Calculated properties

Crystal & Symmetry & Case & experiment & Functional & Volume per atom [Å³/atom] \\
\hline
rock salt SrS & Fm-3m & at 1.5 GPa & SrS (Fm-3m) at ambient pressure: volume 27.26 Å³/atom (diffraction) & r²SCAN & 26.9 \\
CuAu-type IrNb & - & - & volume 15.66 Å³/atom (diffraction) & GGA-PBEsol & 15.6 \\